## trigonal AlNiCu (space group P3m1, trigonal)
DFT-PBEsol results
V/N: 12 A^3/atom

## InGa3P4 (space group R3m)
DFT (LDA) results
electron effective mass: 0.06 m0

## rhombohedral ordered Cd0.5Zn0.5Te (space group R3m, rhombohedral), -1.2% biaxial strain in the (0001) plane
bond-order (force field) results
V/N: 30 A^3/atom

## Si3N2O3 (space group Cmc21)
DFT-PBEsol results
V/N: 9 A^3/atom

## W2S3Se (space group P2/m)
MACE-MPA-0+D3(BJ) (machine-learned potential) results
V/N: 18 A^3/atom

## trigonal ScGe2SbTe5 (space group P3m1, trigonal)
r2SCANh results
theoretical bandgap: 0.7 eV

## rhombohedral AgCuGa (space group R3m, rhombohedral)
PET-OMAD-S (machine-learned potential) results
elastic constant C44: 38.17 GPa
polycrystalline Poisson's ratio ν (Hill average): 0.354
isotropic aggregate VP: 4.136 km s⁻¹
polycrystalline shear wave velocity: 1.965 km s⁻¹
Debye temperature from elastic constants: 269.2 K

## orthorhombic Co3Al (space group Immm, orthorhombic)
DFT-PBEsol results
density of states N(E) averaged over approximately EF ± 0.2 eV: 1.058 states/eV per atom
mean Fermi speed: 2.636 10⁵ m/s
spin polarization near the Fermi level: -61.33 %
maximum atom-resolved spin moment: 1.553 μ_B

## hexagonal TiS (space group P63/mmc, hexagonal)
DFT-PBE results
density of states N(E) averaged over approximately EF ± 0.2 eV: 0.614 states/eV per atom
mean Fermi speed: 2.682 10⁵ m/s

## orthorhombic Tb6Ni2Sn (space group Immm, orthorhombic)
DFT-PBE results
V/N: 26 A^3/atom

## RuNiCl6, two-dimensional crystal
DFT-PBEsol results
lattice constant a: 5.880 Å
average nearest-neighbor distance ⟨dNN⟩: 2.277 Å
out-of-plane distance between the outermost atoms: 2.530 Å

## tetragonal YInAlN3 (space group I4mm, tetragonal), on the lattice of YInGaN3
mBJ results
electron effective mass: 0.18 m0

## Zr3SnS8, two-dimensional crystal
AM05 results
ΔHf: -1.2 eV atom⁻¹

## orthorhombic WTiMo2Te8 (space group Pmm2, orthorhombic)
rVV10 results
V/N: 27 A^3/atom

## HfZrNi6 (space group P-6m2), -1.5% biaxial strain in the (10-10) plane, other dimensions held
vdW-DF-C09 results
density of states N(E) averaged over approximately EF ± 0.2 eV: 0.239 states/eV per atom

## rhombohedral ordered Na0.8Li0.2F (space group R-3m, rhombohedral)
WC results
theoretical bandgap: 6.4 eV

## rhombohedral Cu3NbSe3S (space group R3m, rhombohedral), +2% biaxial strain in the (11-20) plane, other dimensions held
DFT-PBE results
remark: doubtful
electron effective mass: 1.14 m0

## wurtzite SiC, started as wurtzite
GFN1-xTB (tight binding) results
isotropic shear modulus μ (Hill approximation): 132.9 GPa
Young's modulus (Voigt–Reuss–Hill average): 327.2 GPa
elastic constant C11: 396.6 GPa
elastic constant C12: 121.8 GPa
elastic constant C13: 80.01 GPa
measured: SiC (phase not stated): shear modulus = 190 GPa (ceramic), Young's modulus = 420 GPa (fibre)

## RuCoNi2 (space group C2/m)
DFT (LDA) results
ΔHf: 0.1 eV atom⁻¹

## Mg3Zn3S5Se (space group P3m1)
PET-MAD-S 1.6 (machine-learned potential) results
lowest zone-center optical phonon frequency (negative if imaginary): 41.17 cm⁻¹

## trigonal ScBN2 (space group P3m1, trigonal), at 5 GPa
DFT-PBE results
V/N: 10 A^3/atom

## rhombohedral ordered Hf0.5Zr0.5W0.5Mo1.5 (space group R3m, rhombohedral), +3% biaxial strain in the (0001) plane
PET-OMat-S (machine-learned potential) results
strain energy per atom: 28.53 meV/atom
average in-plane normal stress (+ tensile, − compressive): 8.032 GPa

## tetragonal GeSb2S4 (space group I-4m2, tetragonal), on the lattice of GeSb2Se4
DFT-PBEsol results
average nearest-neighbor distance ⟨dNN⟩: 2.750 Å
average distance from the S site to its first coordination shell: 2.804 Å

## orthorhombic Fe3NiB2 (space group Cmcm, orthorhombic), +2% biaxial strain in the (001) plane
DFT (LDA) results
total magnetic moment per atom: 1.1 μ_B/atom

## NiCrO4 (space group Cmcm), +1.6% biaxial strain in the (001) plane
DFT-PBE results
remark: doubtful
V/N: 12 A^3/atom
measured: unstrained NiCrO4 (Cmcm): volume = 11.57 Å³/atom (diffraction)

## Mn2BO3F (space group Pnma)
DFT-r2SCAN results
total magnetic moment per atom: 0.0 μ_B/atom

## cubic CaSiO3 perovskite (space group Pm-3m)
MACE-MPA-0 (machine-learned potential) results
ΔHf: -2.9 eV atom⁻¹
measured: CaSiO3 (wollastonite, P-1): formation enthalpy = -1631.5 kJ/mol (298 K, assessed for consistency with phase equilibria)

## TaMoSe4 (space group P-6m2)
DFT-r2SCAN results
remark: doubtful: it includes the strain energy of another functional's geometry
ΔHf: -0.8 eV atom⁻¹

## orthorhombic In2GaTe2Se (space group Immm, orthorhombic)
DFT-r2SCAN results
theoretical bandgap: 0.0 eV

## trigonal CaMg2Bi2 (space group P-3m1, trigonal), +1.5% uniaxial strain along [0001]
DFT-r2SCAN results
average Poisson strain: -0.282 %

## cubic Mg2SiO4 (space group Fd-3m, cubic), +5.4% shear strain between [001] and [110]
MACE-MPA-0 (machine-learned potential) results
strain energy per atom: 10.78 meV/atom
shearing stress (τ): 6.557 GPa

## hexagonal NbMo2ReS8 (space group P-6m2, hexagonal)
DFT-PBEsol results
total magnetic moment per atom: 0.0 μ_B/atom